Benchmark for antiperovskite Nd3InN

Volume. Calculations give 25.16 Å³/atom with r2SCAN+rVV10, 25.61 Å³/atom with GGA-PBE and 25.4 Å³/atom with r²SCAN. Measurements give 24.70 Å³/atom (diffraction).